{"formula": "L12 GeMn3", "sg": "Pm-3m, cubic", "xc": "WC", "calculated band gap [eV]": 0.0, "expt.": "GeMn3 (phase not stated): band gap = 0 eV (a metal, no gap)"}
{"formula": "tetragonal AuCuIn2Se4", "sg": "I-4, tetragonal", "xc": "BEEF-vdW", "calculated band gap [eV]": 0.0}
{"formula": "Ta5As2P3", "sg": "P-6m2", "xc": "DFT-HSE06", "calculated band gap [eV]": 0.0}
{"formula": "KAgBr2", "sg": "P4/nmm", "xc": "mBEEF", "calculated band gap [eV]": 2.4}
{"formula": "tetragonal Cl5Fr2NbSe", "sg": "I4mm, tetragonal", "case": "+3% [001] uniaxial strain", "xc": "DFT-HSE06", "calculated band gap [eV]": 2.7}
{"formula": "monoclinic CCa2GeOs2Si", "sg": "Cm, monoclinic", "xc": "DFT-HSE06", "calculated band gap [eV]": 0.0}
{"formula": "monoclinic MoAs2 (molybdenum diarsenide)", "sg": "C2/m, monoclinic", "case": "+4.5% strain along the [001] axis, no transverse cell relaxation", "xc": "DFT-HSE06", "calculated band gap [eV]": 0.0, "expt.": "unstrained MoAs2 (C2/m): band gap = 0 eV (a metal, no gap)"}
{"formula": "tetragonal AsO2SbY2Zn2", "sg": "P4mm, tetragonal", "case": "in the La2Zn2AsSbO2 lattice", "xc": "DFT-PBEsol", "calculated band gap [eV]": 0.5}
{"formula": "tetragonal Ni2Si2Yb", "sg": "I4/mmm, tetragonal", "case": "(100) biaxial strain, ε = -1.5%", "xc": "DFT-r2SCAN", "calculated band gap [eV]": 0.0}
{"formula": "tetragonal In3MgSr", "sg": "I-4m2, tetragonal", "xc": "AM05+SOC", "calculated band gap [eV]": 0.0}
{"formula": "Pb2SeTe", "sg": "R-3m", "xc": "DFT-HSE06", "calculated band gap [eV]": 0.9, "expt.": "PbSe0.5Te0.5 (alloy, Fm-3m): band gap = 0.3 eV (300 K, optical gap)"}
{"formula": "tetragonal F4Tl2Zn", "sg": "I4/mmm, tetragonal", "xc": "DFT-r2SCAN", "calculated band gap [eV]": 4.0}
{"formula": "rhombohedral Au2PdSn4", "sg": "R-3m, rhombohedral", "case": "+3% [0001] uniaxial strain", "xc": "DFT-r2SCAN", "calculated band gap [eV]": 0.0}
{"formula": "cubic diamond (carbon)", "case": "(110) biaxial strain, ε = +1.5%", "xc": "HSEsol", "calculated band gap [eV]": 5.1, "expt.": "unstrained C (diamond, Fd-3m): band gap = 5.4 eV (298 K)"}
{"formula": "monoclinic Fe2Mn2NiPd", "sg": "P2/m, monoclinic", "xc": "DFT (LDA)", "calculated band gap [eV]": 0.0}
{"formula": "monoclinic FeCr2S4 (iron thiochromite)", "sg": "C2/m, monoclinic", "case": "at a pressure of 6 GPa", "xc": "DFT (LDA)", "calculated band gap [eV]": 0.0}
{"formula": "trigonal LaLuO3 (lanthanum lutetium oxide)", "sg": "P3m1, trigonal", "case": "at a pressure of 12 GPa", "xc": "HSE06@PBE", "calculated band gap [eV]": 6.1, "expt.": "LaLuO3 (Pnma): optical gap = 5.6 eV (at an unstated temperature, on a single crystal)"}
{"formula": "orthorhombic CrMoV2", "sg": "Cmmm, orthorhombic", "xc": "HISS", "remark": "doubtful: it relaxed to a cell whose proportions differ from the given one's by over 8%", "calculated band gap [eV]": 0.0}
{"formula": "tetragonal AuPd", "sg": "I41/amd, tetragonal", "case": "in the PtPd lattice", "xc": "WC", "calculated band gap [eV]": 0.0}
{"formula": "monoclinic Br2Cl2Cs2InK", "sg": "P2/m, monoclinic", "xc": "DFT (LDA)", "calculated band gap [eV]": 2.8}
{"formula": "trigonal Ag2Co3Ru3", "sg": "P3m1, trigonal", "xc": "DFT-HSE06", "remark": "not the ground state", "calculated band gap [eV]": 0.0}
{"formula": "tetragonal AlCSc2Zr", "sg": "P4/mmm, tetragonal", "xc": "DFT-HSE06", "calculated band gap [eV]": 0.0}
{"formula": "rhombohedral ordered BaS0.5Se0.5", "sg": "R-3m, rhombohedral", "case": "-0.8% [0001] uniaxial strain", "xc": "N12-SX", "calculated band gap [eV]": 3.0}
{"formula": "rhombohedral Br6Cu2Te", "sg": "R-3, rhombohedral", "case": "-1.2% [1-100] uniaxial strain", "xc": "DFT-r2SCAN", "calculated band gap [eV]": 1.6}